DFT results

Q: What does HSE06 hybrid DFT give for Cu2CdGeS4 in C2?
A: The mass density is 4.528 g/cm^3 and the mean nearest-neighbor separation is 2.301 Å.
In experiments on Cu2CdGeS4 (orthorhombic, Pmn21), the density is 4.6 g/cm³ (from X-ray cell).

Task: estimate the r2SCAN meta-GGA result for Zr2IrGa3 in R-3m.
Answer: mass density 9.658 g/cm^3, mean nearest-neighbor separation 2.733 Å, lattice parameter a 5.235 Å, cell parameter along the c axis 12.69 Å and average distance from the Zr site to its 16 nearest neighbors 3.093 Å

Task: estimate the DFT (PBEsol) result for Rb2WBr6 in Fm-3m.
Answer: mass density 5.007 g/cm^3, mean nearest-neighbor separation 2.768 Å, lattice parameter a 10.34 Å and average distance from the W site to its 6 nearest neighbors 2.513 Å
As measured, Rb2WBr6 (Fm-3m) has a = 10.489 Å (diffraction).

Task: estimate the r2SCAN meta-GGA result for Zn2PbAs3 in Cm.
Answer: mass density 6.249 g/cm^3, mean nearest-neighbor separation 2.493 Å, lattice parameter a 7.121 Å, b lattice parameter 12.44 Å, cell parameter along the c axis 4.157 Å and conventional-cell β 125.7 °

Task: estimate the DFT (PBEsol) result for MgFeCl6 in R-3 (ferromagnetic (10-11) planes stacked antiferromagnetically).
Answer: mass density 3.032 g/cm^3 and mean nearest-neighbor separation 2.265 Å

Q: What does DFT (PBEsol) give for ScTiCu in Cmmm?
A: The mass density is 5.191 g/cm^3, the mean nearest-neighbor separation is 2.722 Å, the lattice parameter a is 4.294 Å, the b lattice parameter is 10.77 Å, the cell parameter along the c axis is 4.325 Å and the average distance from the Sc site to its 12 nearest neighbors is 2.914 Å.

Task: estimate the r2SCAN meta-GGA result for Ba4Zn6TlCdSn8 in I-42m.
Answer: mass density 6.816 g/cm^3, mean nearest-neighbor separation 2.941 Å and average distance from the Cd site to its 4 nearest neighbors 2.855 Å

Task: estimate the DFT (PBEsol) result for Li4Cu5 in I4/mmm.
Answer: mass density 5.261 g/cm^3, mean nearest-neighbor separation 2.486 Å, lattice parameter a 7.575 Å, cell parameter along the c axis 3.801 Å and average distance from the Li site to its 12 nearest neighbors 2.588 Å

Q: What does r2SCAN meta-GGA give for LiZrPd2 in P63/mmc?
A: The mass density is 7.772 g/cm^3, the mean nearest-neighbor separation is 2.621 Å, the lattice parameter a is 4.231 Å, the cell parameter along the c axis is 8.573 Å and the average distance from the Li site to its 6 nearest neighbors is 2.559 Å.

Task: estimate the DFT (PBEsol) result for K2ThF6 in P-62m.
Answer: mass density 4.983 g/cm^3, mean nearest-neighbor separation 2.396 Å, lattice parameter a 6.555 Å, cell parameter along the c axis 3.799 Å and average distance from the Th site to its 9 nearest neighbors 2.374 Å
Experimentally, it has a density of 4910 kg/m³ (hexagonal) and a = 6.58, c = 3.82 Å (β1).

Task: estimate the DFT (PBEsol) result for CuHSe in Ama2.
Answer: mass density 5.446 g/cm^3, mean nearest-neighbor separation 1.802 Å, lattice parameter a 5.228 Å, b lattice parameter 6.096 Å, cell parameter along the c axis 5.493 Å and average distance from the Cu site to its 12 nearest neighbors 2.772 Å

Q: What does r2SCAN meta-GGA give for Ba2CaSe3 in P-3m1?
A: The mass density is 4.627 g/cm^3, the mean nearest-neighbor separation is 3.176 Å, the lattice parameter a is 4.528 Å, the cell parameter along the c axis is 11.15 Å and the average distance from the Se site to its 6 nearest neighbors is 3.211 Å.